First-principles data

As measured, unstrained Zr3GeO8 (I-42m) has a volume of 10.91 Å³/atom (diffraction). When Zr₃GeO₈ in Pmmm (+2% axial strain in the [010] direction) is calculated with PET-MAD-S 1.6+D3(BJ) (machine-learned potential), the volume is 12.1 Å³ per atom.
We ran DFT-PBE on Cd₇S₆Se in R3m ((0001)-plane biaxial strain: -1.5%) and found that its mean electron effective mass is 0.11 electron masses.
When ZrNb₅N₆ in Cmmm (under an applied pressure of 9 GPa) is calculated with TPSS, the theoretical band gap is 0.00 eV.
When NiCoPd in I4mm is calculated with MACE-MPA-0 (machine-learned potential), the formation energy is 0.03 eV per atom.